{"formula": "TiHfAu", "sg": "#164", "xc": "PET-OMAD-S (machine-learned potential)", "heat of formation [eV/atom]": -0.22}
{"formula": "CaO", "case": "-1.6% biaxial strain in the (111) plane", "lab value": "unstrained CaO (Fm-3m): electronic permittivity 3.28 (square of refractive index, labelled sodium D line); unstrained CaO (NaCl type, Fm-3m): refractive index 1.84 (average over various wavelengths)", "xc": "DFT-LDA", "lowest optical phonon frequency at Γ (imaginary shown as negative) [1/cm]": 305.9, "relative permittivity ε_r (electronic contribution, averaged over directions)": 3.895, "orientationally averaged refractive index in the long-wavelength limit": 1.974, "birefringence (n_e − n_o)": 0.013}
{"formula": "In2B4As3Bi3", "sg": "#156", "xc": "GGA-PBEsol", "remark": "without LO-TO splitting", "highest phonon wavenumber at q = 0 (without LO–TO splitting) [1/cm]": 622}
{"formula": "HfZrCo2Zn", "sg": "Imm2", "xc": "MACE-MPA-0 (machine-learned potential)", "remark": "without LO-TO splitting", "highest phonon wavenumber at q = 0 (without LO–TO splitting) [1/cm]": 248}
{"formula": "Na3InP2", "sg": "Ibam", "case": "-2% biaxial strain in the (001) plane", "xc": "PET-OMat-S (machine-learned potential)", "strain energy [meV per atom]": 2.691, "average in-plane stress (σ_xx + σ_yy)/2 (tensile > 0) [GPa]": -0.829}
{"formula": "HfTi2N", "sg": "Cmmm", "xc": "GGA-PBEsol", "mean atomic volume [A^3/atom]": 14.4}
{"formula": "MgZnO2", "sg": "#12", "lab value": "MgZnO2 (alloy, P63mc): band gap 4.5 eV (film)", "xc": "AM05", "computed E_gap [eV]": 2.16}
{"formula": "Sc2Se2Te", "sg": "#71", "xc": "r²SCAN+SOC", "computed lowest direct bandgap [eV]": 1.417}
{"formula": "In2Al2AsSb3", "sg": "#115", "xc": "GGA-PBEsol", "mean atomic volume [A^3/atom]": 30.2}
{"formula": "MgCdS2", "sg": "#123", "xc": "optB88-vdW", "mean atomic volume [A^3/atom]": 19.8}
{"formula": "Mg2CdSc6Hg3", "sg": "Cmmm", "case": "on the lattice of Mg2CdSc6Zn3", "xc": "GGA-PBEsol", "remark": "without LO-TO splitting", "highest phonon wavenumber at q = 0 (without LO–TO splitting) [1/cm]": 304}
{"formula": "InAl4PSb4", "sg": "#82", "xc": "optB86b-vdW", "directionally averaged hole effective mass (harmonic mean) [m₀]": 0.193}
{"formula": "SnCdS2", "sg": "#6", "case": "on the lattice of SnGeS2", "xc": "r²SCAN+rVV10", "computed lowest direct bandgap [eV]": 1.019}
{"formula": "CsRbYInO4", "sg": "#10", "xc": "GGA-PBEsol", "mean atomic volume [A^3/atom]": 16.7}
{"formula": "Al3N2As", "sg": "#156", "case": "on the lattice of Al3N2P", "xc": "HSE", "average DOS within approximately ±0.4 eV of the Fermi level [states/eV per atom]": 0.071}
{"formula": "In3AlAs3Sb", "sg": "#25", "xc": "BEEF-vdW", "mean atomic volume [A^3/atom]": 30.0}
{"formula": "TiRu2", "sg": "#187", "case": "on the lattice of MoRu2", "xc": "r²SCAN", "computed E_gap [eV]": 0.00}
{"formula": "CrNi5", "sg": "#65", "xc": "MACE-MPA-0 (machine-learned potential)", "Hill-averaged shear modulus G_H [GPa]": 106.0, "VRH-averaged elastic modulus E [GPa]": 271.7, "Poisson's ratio (Voigt–Reuss–Hill average)": 0.282, "polycrystalline longitudinal sound velocity [km/s]": 6.355, "transverse sound velocity v_t of the polycrystalline aggregate [km/s]": 3.501, "Debye temperature Θ_D from the average sound velocity [K]": 521.4}
{"formula": "Na3Sr3P2Sb", "sg": "P-62m", "xc": "vdW-DF2", "remark": "without LO-TO splitting", "highest phonon wavenumber at q = 0 (without LO–TO splitting) [1/cm]": 211}
{"formula": "BaSrFe2O6", "sg": "#225", "xc": "DFT-LDA", "remark": "doubtful: it includes the strain energy of another functional's geometry", "ΔH_mix relative to BaFeO3 (Pm-3m) and SrFeO3 (Pm-3m) [meV per atom]": 10.77}
{"formula": "InGaBP3", "sg": "#156", "case": "-1% uniaxial strain along [0001]", "xc": "HSE", "computed lowest direct bandgap [eV]": 0.890}
{"formula": "K2S", "sg": "#225", "case": "+1% uniaxial strain along [111]", "xc": "GGA-PBEsol", "lowest optical phonon frequency at Γ (imaginary shown as negative) [1/cm]": 125.9, "Tr(κ_L)/3 at 300 K [W/(m·K)]": 3.557, "κ_L (⊥ c, 300 K) [W/(m·K)]": 3.600, "lattice thermal conductivity in the c direction at 300 K [W/(m·K)]": 3.470, "direction-averaged lattice contribution to the thermal conductivity at 300 K with every element isotopically pure [W/(m·K)]": 3.581}
{"formula": "KGaS3", "sg": "#36", "xc": "DFT-LDA", "directionally averaged hole effective mass (harmonic mean) [m₀]": 0.500}
{"formula": "InAl3As2Sb2", "sg": "#160", "case": "-1.5% biaxial strain in the (0001) plane", "xc": "r²SCAN", "remark": "without LO-TO splitting", "highest phonon wavenumber at q = 0 (without LO–TO splitting) [1/cm]": 371}